GeSi11 [C2] by LDA -> lowest optical phonon at the zone centre (negative if imaginary) 117.7 cm⁻¹
Fe6PtNi [P4/mmm] by EAM (force field) (remark: doubtful: it relaxed to a cell whose proportions differ from the given one's by over 8%) -> lowest optical phonon at the zone centre (negative if imaginary) 99.93 cm⁻¹
ScSbSeTe2, two-dimensional (2D) nanosheet, in-plane strain: +2.4%, biaxial by optB88-vdW -> lowest optical phonon at the zone centre (negative if imaginary) 44.09 cm⁻¹
LiBSe2 [P3m1], +3% equibiaxial strain in (0001), other strain components zero by LDA -> lowest optical phonon at the zone centre (negative if imaginary) 21.36 cm⁻¹
ZrMoS4 [P-6m2] by GFN1-xTB (tight binding) (remark: doubtful: it relaxed to a cell whose proportions differ from the given one's by over 8%) -> lowest optical phonon at the zone centre (negative if imaginary) 25.06 cm⁻¹
ScF3 [R-3c] by PBE -> lowest optical phonon at the zone centre (negative if imaginary) 22.27 cm⁻¹, mean electronic relative permittivity 2.231, long-wavelength refractive index (mean over directions) 1.494, birefringence (extraordinary less ordinary index) 0.000 [measured: ScF3 (Pm-3m): refractive index 1.4 (single crystal, refractometry at 589 nm)]
SrPbTi2O6 [P4mm] by SevenNet-l3i5+D3(BJ) (machine-learned potential) -> lowest optical phonon at the zone centre (negative if imaginary) 38.00 cm⁻¹
Ta3Nb3Pb2 [R32] by MACE-MPA-0 (machine-learned potential) -> lowest optical phonon at the zone centre (negative if imaginary) 61.65 cm⁻¹
rutile IrO2, +2% axial strain in the [001] direction by LDA -> lowest optical phonon at the zone centre (negative if imaginary) 171.3 cm⁻¹
ordered Sc0.25In0.75N [Pm-3m], -1.2% axial strain in the [111] direction by PET-MAD-S 1.6 (machine-learned potential) -> lowest optical phonon at the zone centre (negative if imaginary) 129.7 cm⁻¹
KF [Fm-3m], +0.8% biaxial strain in the (001) plane by LDA -> lowest optical phonon at the zone centre (negative if imaginary) 200.7 cm⁻¹
L10 FePt [P4/mmm], -1.6% isotropic strain within the (001) plane by PBE -> lowest optical phonon at the zone centre (negative if imaginary) 156.2 cm⁻¹
AgCuNiSn [F-43m] by PET-OMat-S (machine-learned potential) -> lowest optical phonon at the zone centre (negative if imaginary) 107.3 cm⁻¹
ordered Sc0.5Ga0.5N [R-3m] by PBEsol -> lowest optical phonon at the zone centre (negative if imaginary) 109.4 cm⁻¹
ordered Cd0.75Zn0.25Te [P-43m] by PBEsol -> lowest optical phonon at the zone centre (negative if imaginary) 34.94 cm⁻¹
InSn [P63/mmc] by WC -> lowest optical phonon at the zone centre (negative if imaginary) 75.69 cm⁻¹